Al₂InYO₆ [Imm2] | SevenNet-l3i5+D3(BJ) (machine-learned potential) | average volume per atom 10.2 Å^3/atom
Cs2Mg2Br3I3 [P-6m2], Ag substituting for Mg, 1 in 6 | DFT (PBEsol) | a 7.887 Å | c 6.754 Å | doped-site bond distance d_avg, averaged over the 6 nearest neighbours 2.838 Å | volume change per atom -0.889 %
GaInTe₂ [R3̄m], Pb on the In site, 1 out of 7 | DFT (PBEsol) | substitution energy E_sub 0.23 eV
SnGeSe₄ [C2/m], freestanding sheet, 3-layer | PBE+D3(BJ) | cleaving energy 0.38 J m⁻²
Sc₄AlN₅ [I4/m], C on the N site (next to 2 Al and 4 Sc), 1 out of 15 | DFT (PBEsol) | a 6.960 Å | c 4.431 Å | doped-site bond distance d_avg, averaged over the 6 nearest neighbours 2.197 Å | volume change per atom 0.812 %
h-BN-type magnesium oxide, neutral vacant Mg site, 32-atom supercell | DFT (PBE) (remark: doubtful: the moment doesn't fit the electron count, so bands are partly filled on this k-mesh) | M_tot per cell 1.894 μ_B | maximum local spin moment 0.269 μ_B
ferroelectric lithium niobate, Pb on the Li site, 1 out of 8 | r2SCAN meta-GGA (remark: doubtful: it includes the strain energy of another functional's geometry) | substitution energy E_sub 4.27 eV
Sn₂CuAu [Imm2], (010)-oriented surface, 5.3-Å-thick slab | DFT (PBEsol) | mean nearest-neighbour distance 2.639 Å | film thickness measured between the outermost atomic centers 4.716 Å | separation of the closest pair of atoms 2.413 Å
PbSiO₄ [Pmn2₁], (100)-oriented surface, 9.0-Å-thick slab | DFT-LDA | mean nearest-neighbour distance 1.814 Å | film thickness measured between the outermost atomic centers 9.417 Å | separation of the closest pair of atoms 1.627 Å
L12 FeCu3 [Pm-3m] | DFT (PBEsol) (remark: not the ground state) | G_VRH 36.57 GPa | E_VRH 102.1 GPa | maximum zone-centre phonon frequency ω_max of the modelled cell 254.0 1/cm | maximum local spin moment 2.552 μ_B | polycrystalline Poisson's ratio ν (Hill average) 0.396
3C-gallium phosphide, (110)-oriented surface, 7.7-Å-thick slab | DFT-LDA | theoretical min. direct gap 1.733 eV; vs observed: bulk GaP (F-43m): smallest direct gap 2.78 eV (E0 end point of the alloy series)
AlCr₂VO₆ [R3] | HSE06 hybrid DFT (remark: not the ground state; doubtful) | theoretical largest spacing between adjacent energy levels near the Fermi level 3.246 eV
Hg₃Cd₂SeTe₄ [Imm2], (100)-oriented surface, 6.8-Å-thick slab | DFT (PBEsol) | surface energy per unit area 0.24 J m⁻²
CuCoTi₂Sb₂ [R3m] | MACE-MPA-0 (machine-learned potential) | enthalpy of formation -0.41 eV/atom
ZnMg₅O₆ [Cmmm], (010)-oriented surface, 6.3-Å-thick slab | DFT (PBEsol) | conduction band minimum below the vacuum level 2.13 eV
α-tantalum hemicarbide, (101̄0)-oriented surface, 16.1-Å-thick slab | DFT (PBEsol) | surface energy per unit area 3.98 J m⁻²
Al₄InSb₅ [R3m], (112̄0)-oriented surface, 4.5-Å-thick slab | DFT (PBE) | conduction band minimum below the vacuum level 3.69 eV
Bi₃SbTe₆ [Cm], freestanding sheet, layer count 1 | PBE0@PBE | conduction band minimum below the vacuum level 3.95 eV
ZrHfSe₄ [P2₁/m] | DFT (PBE) | theoretical electronic band gap 0.64 eV
SrH2 [Fm-3m], (311) surface, 10.6 Å film | HSE06@PBE | theoretical electronic band gap 2.82 eV
laurionite (HPbOCl), Sb on the Pb site, 1 out of 8 | rev-vdW-DF2 | substitution energy E_sub 1.91 eV
CuAg, (001) surface slab, about 9 Å thick, with indium in place of the outermost silver | optB86b-vdW | density of states within about 0.2 eV of the Fermi energy 0.335 states/eV per atom
yttrium tantalate (YTaO₄) [I4̄m2], neutral vacant O site (next to 1 Ta and 2 Y), 30-atom supercell | revTPSS (remark: doubtful) | M_tot per cell 0.222 μ_B | maximum local spin moment 0.033 μ_B
BiSb₃Se₆ [Cm] | rev-vdW-DF2 | average volume per atom 27.5 Å^3/atom